With r²SCAN, we obtain for Pb3O4 in P42/mbc, no. 135 a formation energy per atom of -1.14 eV/atom. When Pb3O4 (P42/mbc) is measured, the formation enthalpy is -171.7 kcal/mol (red lead, 298 K).

With rev-vdW-DF2, we obtain for BeSO4 in I-4, no. 82 a volume of 11.6 A^3/atom. In experiments on it, the volume is 11.59 Å³/atom (diffraction).

With r²SCAN, we obtain for phenacite (Be2SiO4) (crystal structure from r2SCAN with D4 dispersion) a high-frequency dielectric constant ε∞ of 2.74.

Calculations on BaEu2ZnO5 in Pnma with r2SCAN+D4 yield a formation energy per atom of -2.81 eV/atom.

With r2SCAN+rVV10, corrected for spin-orbit coupling, we obtain for cubic Laves phase NdIr2 a formation energy per atom of -0.78 eV/atom. When NdIr2 (Fd-3m) is measured, the formation enthalpy is -202.8 kJ/mol (powder, direct synthesis calorimetry).

Calculations on orthorhombic SrHfO3 in Pnma, no. 62 with r²SCAN yield a formation energy per atom of -3.68 eV/atom. In experiments on it, the formation enthalpy is -426.26 kcal/mol (298 K).

Calculations on Ni3B in Pnma, no. 62 with AM05 yield a volume of 9.1 A^3/atom. As measured, it has a volume of 9.48 Å³/atom (293 K, diffraction).

Calculations on BaCuTeF in P4/nmm, no. 129 (r2SCAN-optimized structure) with HLE17 yield a calculated band gap of 1.81 eV. Experiment gives it a band gap of 2.3 eV (298 K, bulk sample).

Calculations on L21 Rh2MnGe with r²SCAN yield a cohesive energy of 5.07 eV/atom.

Calculations on fluorite CdF2 in Fm-3m, no. 225 with OFR2 yield a second-order elastic constant C33 of 186 GPa, a second-order elastic constant C44 of 22.6 GPa and a second-order elastic constant C66 of 22.6 GPa. As measured, it has a C44 of 21.8 GPa (cubic).

With rev-vdW-DF2, we obtain for half-Heusler YPtSb a lattice parameter a of 6.582 Å. In experiments on YPtSb (F-43m), a = 6.538 Å (polycrystal, powder X-ray diffraction at room temperature).

With revPBE+D3, we obtain for LuCo3B2 in P6/mmm, no. 191 a volume of 10.3 A^3/atom. Experimentally, it has a volume of 10.77 Å³/atom (diffraction).

With PBE+U, we obtain for Ba3V2O8 in R-3m a lattice parameter a of 5.862 Å and a c-axis lattice parameter of 21.393 Å. Experimentally, it has a = 5.762, c = 21.287 Å (diffraction).

Calculations on MgTe2O5 in Pbcn, no. 60 with r2SCANh yield a calculated smallest direct gap of 3.38 eV.

Calculations on BaZnOS in Cmcm, no. 63 with HSEsol yield a formation energy per atom of -1.99 eV/atom.

Calculations on pyrite FeS2 with revPBE+D3 yield a lattice parameter a of 5.321 Å. As measured, FeS2 (Pa-3) has a = 5.417 Å (pyrite).

Calculations on Pt2B in P63/mmc, no. 194 with GGA-PBE yield a formation energy per atom of -0.18 eV/atom.

With revPBE+D3, we obtain for ThCr2Si2-type BaPd2As2 in I4/mmm, no. 139 a volume of 20.3 A^3/atom.

With r2SCAN+rVV10, we obtain for ErPt3 in Pm-3m, no. 221 a lattice parameter a of 4.048 Å. As measured, ErPt3 (Pm-3m) has a = 4.05 Å (ordered Cu3Au type).

With rVV10, we obtain for C15 NbCo2 a volume of 12.9 A^3/atom. Experiment gives it a volume of 12.95 Å³/atom (diffraction).

With HSEsol, we obtain for AlN a calculated smallest direct gap of 5.68 eV. In experiments on it, the band gap is 6.2 eV (2H, 300 K).

Calculations on α-GdC2 with vdW-DF-cx yield a volume of 14.1 A^3/atom.

Calculations on TbMnO3 in Pnma, no. 62 with vdW-DF-cx (remark: 4f levels left out) yield a calculated smallest direct gap of 0.56 eV. In experiments on it, the smallest direct gap is 1.7 eV (single crystal, 295 K, ellipsometry).

With LAK, we obtain for Mn3Al2Si3O12 in Ia-3d a formation energy per atom of -2.82 eV/atom. Experimentally, Mn3Al2Si3O12 (Ia-3d) has a formation enthalpy of -5695 kJ/mol, or -2.951 eV/atom (polycrystal).

Calculations on altaite (PbTe) with BLYP (remark: of the electrons alone, at long wavelengths) yield an index of refraction (n) of 4.88 and a birefringence of 0.000. Measurements on it find a refractive index of 5.66 (at 10000 nm, 300 K).

Calculations on BeAlSiO4(OH) in P21/c with B3LYP yield a bulk modulus B0 of 154 GPa. In experiments on it, the bulk modulus is 159 GPa (euclase, single crystal, isothermal, pressure derivative assumed 4, static compression).

With PBE0, we obtain for Zr2Ga in I4/mcm, no. 140 a lattice parameter a of 6.709 Å and a c-axis lattice parameter of 5.420 Å. Experimentally, it has a = 6.712, c = 5.443 Å (CuAl2 type).

With RPA, we obtain for Ti3AlC2 in P63/mmc, no. 194 (r2SCAN-optimized structure) a bulk modulus B0 of 162 GPa. When it is measured, the bulk modulus is 156 GPa (MAX phase).

Calculations on Al with r2SCAN+D4 yield a bulk modulus B0 of 97 GPa. Experiment gives it a bulk modulus of 76 GPa (fcc).

Calculations on rock salt PbSe in Fm-3m, no. 225 with revTPSS yield a rigidity modulus μ of the isotropic aggregate of 27.7 GPa, a Young's modulus of a randomly oriented polycrystal of 70.4 GPa, a ν_iso of 0.270, a second-order elastic constant C11 of 132 GPa, a second-order elastic constant C12 of 10.8 GPa and a second-order elastic constant C13 of 10.8 GPa. Experiment gives it a shear modulus of 25.3 GPa (300 K, ultrasonic pulse-echo), a Young's modulus of 64.8 GPa, a Poisson's ratio of 0.28, a C11 of 123.7 GPa (300 K) and a C12 of 19.3 GPa (rock salt, 298 K).

Calculations on Pb4(BO3)2(SO4) in P21/c, no. 14 with vdW-DF2 yield a volume of 15.9 A^3/atom. Experiment gives Pb4(BO3)2(SO4) (P21/c) a volume of 14.55 Å³/atom (294 K, diffraction).

With MS2, we obtain for olivine-type Cd2GeO4 in Pnma a calculated band gap of 1.34 eV. Experiment gives it a band gap of 3.15 eV (powder, photoelectrolysis spectra).